First-principles data

Calculations on CSi (space group P-6m2, No. 187) with GGA-PBEsol yield a density of states N(E) averaged over approximately EF ± 0.2 eV of 0.284 states/eV per atom, a ⟨vF⟩ of 10.84 10⁵ m/s and an E − E(R3m) of 1234 meV atom⁻¹.
Calculations on a nanosheet of HfS₂ with GGA-PBE yield an average electron effective mass of 0.44 m₀.
Calculations on In₂P₂Sr (space group P6₃/mmc, No. 194) (uniaxially strained by +3% along [0001], zero transverse strain) with HSE06@PBE yield a calculated bandgap of 1.03 eV.
With r2SCAN+D3(BJ), we obtain for CuF2 (space group Pbca) (-1% uniaxial strain along [100]) a cell volume per atom of 10.8 Å^3/atom. As measured, unstrained CuF2 (P21/c) has a volume of 11.57 Å³/atom (diffraction).
Calculations on C₂MoSi (space group P6₃mc, No. 186) (+1% uniaxial strain parallel to [0001]) with GGA-PBEsol yield a unit cell dimension a of 3.081 Å, a unit-cell parameter c of 11.24 Å, a crystal density of 5.324 g cm⁻³, a mean nearest-neighbour (NN) spacing of 1.932 Å, a d_min(C–first shell) of 1.873 Å and a maximum distance from C to its first-shell neighbors of 2.105 Å.
Calculations on CdO₃Sn (space group Pnma, No. 62) with r2SCAN+D3(BJ) (remark: doubtful: it includes the strain energy of another functional's geometry) yield a ΔEf of -1.74 eV atom⁻¹.
With GGA-PBEsol, we obtain for Au₂Hf (space group I4/mmm, No. 139) a density of states N(E) averaged over approximately EF ± 0.2 eV of 0.479 states/eV per atom, a ⟨vF⟩ of 3.038 10⁵ m/s, an unscreened plasma energy averaged over polarisation directions of 2.954 eV, an intraband plasma frequency ωp (E ∥ ab) of 3.092 eV, a c-axis Drude plasma frequency of 2.657 eV and a direction-averaged resistivity scaling figure of merit (ρ0λ) of 22.16 10⁻¹⁶ Ω m².
With r2SCAN meta-GGA, we obtain for GaIn₆P₇ (space group R3m, No. 160) ((0001) biaxial strain, ε = -1.6%) a calculated direct band gap of 0.999 eV.
With RPBE, we obtain for rocksalt SnTe (space group Fm-3m, No. 225) a B0 of 36 GPa. Measurements on it find a bulk modulus of 37.8 GPa (isotropic average of measured elastic constants).
Calculations on AlAsGa₃P₃ (space group Cm, No. 8) ((001) biaxial strain, ε = +1.5%) with GGA-PBE yield a cell volume per atom of 21.9 Å^3/atom.
Calculations on EuLaO₈P₂ (space group I-4m2, No. 119) ((110) biaxial strain, ε = +1%) with GGA-PBEsol yield a total magnetic moment per atom of 0.50 μ_B/atom.
Calculations on AuBi₂Ni (space group P-3m1, No. 164) (at the lattice parameters of PdNiBi₂) with r2SCAN meta-GGA yield a density of states N(E) averaged over approximately EF ± 0.2 eV of 0.400 states/eV per atom and a ⟨vF⟩ of 7.259 10⁵ m/s.
Calculations on Co₃F₈Zn (space group P2/m, No. 10) (uniaxially strained by +3% along [010], zero transverse strain) with PET-OMat-S (machine-learned potential) yield a strain energy of 5.845 meV atom⁻¹ and a longitudinal stress in uniaxial tension (+) or compression (−) of 4.988 GPa.
Calculations on BiGaInP (space group Pmm2, No. 25) with GGA-PBEsol yield a crystal density of 6.253 g cm⁻³, a mean nearest-neighbour (NN) spacing of 2.547 Å, a unit cell dimension a of 4.212 Å, a lattice constant b of 4.319 Å, a unit-cell parameter c of 6.196 Å and an avg. NN distance at the Bi site (4 neighbors) of 2.766 Å.
Calculations on alpha-Sn (space group Fd-3m) with r2SCAN meta-GGA yield a Poisson's ratio (Hill) of 0.258, a hardness (Vickers, empirical estimate) of 3.799 GPa, a polycrystalline longitudinal elastic wave velocity vl of 3.718 km s⁻¹, a speed of sound (shear waves, polycrystal) of 2.125 km s⁻¹ and a Debye temperature ΘD from the average sound velocity of 214.1 K. In experiments on it, the Debye temperature is 210 K (gray, calorimetric, low-temperature limit). In experiments on Sn (I41/amd), the longitudinal speed of sound is 3.32 km/s (293 K, isotropic solid) and the transverse speed of sound is 1.67 km/s (293 K, isotropic solid). In experiments on Sn (beta (white tin), I41/amd), the Poisson's ratio is 0.33. In experiments on Sn (body-centred tetragonal, I41/amd), the Knoop hardness is 7 kgf/mm².
Calculations on Al₂GaSb₃ (space group I-4m2, No. 119) (+0.5% uniaxial strain parallel to [001]) with MACE-MPA-0 (machine-learned potential) yield a softest optical mode frequency at q = 0 (negative if unstable) of 59.63 cm^-1.
Calculations on PtAl2 (space group I4/mmm) (-3% biaxial strain in the (001) plane) with PET-OMat-S (machine-learned potential) yield a strain energy of 22.99 meV atom⁻¹ and a mean in-plane stress σ∥ (positive = tensile) of -8.067 GPa.
Calculations on NaAgCl2 (space group P-3m1) with PET-OMat-S (machine-learned potential) yield a ΔEf of -1.26 eV atom⁻¹.
Calculations on 1T-Se₂Sn ((0001) biaxial strain, ε = -2%) with MACE-MPA-0+D3(BJ) (machine-learned potential) yield a strain energy of 7.963 meV atom⁻¹ and a mean in-plane stress σ∥ (positive = tensile) of -2.575 GPa.
Calculations on GaAlN2 (space group P3m1) with DFT-LDA yield an average electron effective mass of 0.26 m₀.
With LAK, we obtain for AlC₂W₃ (space group P6₃/mmc, No. 194) a cell volume per atom of 12.6 Å^3/atom.
Calculations on O₆PbSrTiZr (space group P4mm, No. 99) with MACE-MPA-0 (machine-learned potential) yield a softest optical mode frequency at q = 0 (negative if unstable) of -65.75 cm^-1.
With RPBE, we obtain for CoNiSi4 (space group P4/nmm) (+3.6% shear strain between [001] and [100]) a density of states N(E) averaged over approximately EF ± 0.4 eV of 0.225 states/eV per atom, a strain energy of 5.227 meV atom⁻¹ and a shear stress τ of 3.418 GPa.
With HSE06@PBE, we obtain for wurtzite MgO (space group P63mc) (+3% shear strain between [11-20] and [1-100]) a calculated direct band gap of 5.068 eV. In the lab, unstrained MgO (rock-salt, Fm-3m) shows a band gap of 7.8 eV (approximate).
Calculations on SiTi (space group Cmmm, No. 65) ((100) biaxial strain, ε = +3%) with vdW-DF2 yield a cell volume per atom of 16.2 Å^3/atom.
Calculations on Cu2InAlO4 (space group P2/m) with MACE-MPA-0 (machine-learned potential) yield a softest optical mode frequency at q = 0 (negative if unstable) of 91.01 cm^-1.
With GGA-PBEsol, we obtain for AgBiO₂ (space group C2/m, No. 12) (+1.2% uniaxial strain parallel to [001]) a unit cell dimension a of 12.37 Å, a lattice constant b of 3.527 Å, a unit-cell parameter c of 6.693 Å, a crystal density of 8.023 g cm⁻³, a mean nearest-neighbour (NN) spacing of 2.065 Å and a d_min(Ag–first shell) of 2.019 Å.
Calculations on GeN₈Si₃Zn₄ (space group P1, No. 1) with PBE0@PBE yield a calculated bandgap of 5.32 eV.
Calculations on AsGa₄PSb₂ (space group P1, No. 1) (ordering with P1 symmetry, 54% of pairs unlike) with GGA-PBE yield a ΔEf of -0.24 eV atom⁻¹.
With PBE+U, we obtain for Ba₂MnO₆Tc (space group I4/mmm, No. 139) a cell volume per atom of 13.9 Å^3/atom.
With vdW-DF-C09, we obtain for F₂HfI₂ (space group Cmmm, No. 65) (pressure: 1 GPa) an average electron effective mass of 1.07 m₀.
With GGA-PBE, we obtain for ZnCoTe2 (space group Pmmm) (remark: doubtful) a density of states N(E) averaged over approximately EF ± 0.4 eV of 0.942 states/eV per atom.